First-principles data

YKFr$_{2}$Cl$_{6}$ in #225 by GGA-PBEsol → volume 34 Å3/atom
Sn4N in Cmmm by TPSS → E$_{form}$ 0.2 eV atom⁻¹
Pb4ZnS4Se in R3m by HSE06 → calculated band gap 1.0 eV
ScAgI$_{4}$ in #82, 3 GPa by r²SCAN → low-frequency dielectric constant 6
enargite-type Cu$_{3}$PS$_{4}$, biaxially strained by +1.6% in the (001) plane by GGA-PBEsol → lowest zone-center optical phonon frequency (negative if imaginary) 66.66 cm^-1
Ca2TeF2 in I4/mmm by PET-MAD-S 1.6 (machine-learned potential) (remark: without LO-TO splitting) → highest phonon wavenumber at q = 0 (without LO–TO splitting) 326 cm^-1
In$_{2}$RbCsCl$_{6}$ in #8 by GGA-PBEsol (remark: without LO-TO splitting) → highest phonon wavenumber at q = 0 (without LO–TO splitting) 304 cm^-1
Mg2HgSeTe2 in Cm by MACE-MPA-0 (machine-learned potential) (remark: without LO-TO splitting) → highest phonon wavenumber at q = 0 (without LO–TO splitting) 255 cm^-1
Sr$_{3}$Sb$_{2}$O$_{8}$ in #166 by HISS+SOC (remark: without LO-TO splitting) → highest phonon wavenumber at q = 0 (without LO–TO splitting) 867 cm^-1
Rh$_{2}$BaO$_{6}$ in #162, lattice parameters set to CaRh$_{2}$O$_{6}$ values by WC → D(E) averaged from about 0.2 eV below to about 0.2 eV above E$_{F}$ 0.573 states/eV per atom
PbSi$_{7}$ in #146 by MS2 → D(E) averaged from about 0.2 eV below to about 0.2 eV above E$_{F}$ 0.097 states/eV per atom
Au4In7Cu in P-43m by PET-OMAD-S (machine-learned potential) → lowest zone-center optical phonon frequency (negative if imaginary) 29.23 cm^-1
NiAuFe in #107 by SCAN+rVV10 → calculated band gap 0.0 eV
GaCo$_{3}$ in #225 by r²SCAN (remark: doubtful) → D(E) averaged from about 0.2 eV below to about 0.2 eV above E$_{F}$ 0.789 states/eV per atom, average Fermi velocity 3.381 10⁵ m/s, DOS spin polarization near E$_{F}$ -62.36 %, largest atomic spin magnetic moment 2.106 Bohr magnetons
Ta2WTi in Fm-3m by PBEsol+DMFT → maximum long-time d-shell magnetic moment in the paramagnetic phase 0.313 Bohr magnetons, maximum instantaneous local moment of a d shell 1.643 Bohr magnetons, quasiparticle mass enhancement 1/Z 1.113
ZrAuCu4 in F-43m, -0.8% biaxial strain in the (111) plane by PET-MAD-S 1.6 (machine-learned potential) → volume 14 Å3/atom
BaCuAl2 in R-3m, on the lattice of BaPtAl2 by GGA-PBEsol → D(E) averaged from about 0.2 eV below to about 0.2 eV above E$_{F}$ 0.799 states/eV per atom, average Fermi velocity 3.956 10⁵ m/s, intraband plasma frequency ω$_{p}$ (isotropic average) 4.476 eV, (ρλ)_avg over directions 13.04 10⁻¹⁶ Ω m², basal-plane resistivity scaling figure of merit (ρ$_{0λ}$) 11.28 10⁻¹⁶ Ω m², c-axis resistivity scaling figure of merit (ρ$_{0λ}$) 18.97 10⁻¹⁶ Ω m²
SnPd$_{3}$Mg$_{2}$ in #164 by r2SCAN+SOC → volume 16 Å3/atom
SnZn$_{2}$SiN$_{4}$ in #82 by DD-RSH-CAM → calculated minimum direct band gap 3.369 eV
Zn$_{4}$OTe$_{3}$ in #215 by GGA-PBEsol → volume 23 Å3/atom
BeMgSe$_{2}$ in #115 by HSE06 (remark: doubtful: it includes the strain energy of another functional's geometry) → mixing enthalpy with respect to F-43m MgSe and F-43m BeSe 77.93 meV atom⁻¹
N$_{2}$S$_{3}$O$_{2}$ in #15 by HSE06+D3(BJ) → volume 17 Å3/atom
Hg$_{4}$SiGe$_{3}$Te$_{4}$ in #156 by GGA-PBEsol (remark: doubtful) → D(E) averaged from about 0.4 eV below to about 0.4 eV above E$_{F}$ 0.314 states/eV per atom
YKS$_{2}$ in #164, lattice parameters set to KBiS$_{2}$ values by HISS → calculated band gap 4.0 eV; vs lab value: YKS2 (R-3m): optical gap = 4.01 eV (at room temperature, from photoluminescence excitation spectra, on an Eu-doped single crystal)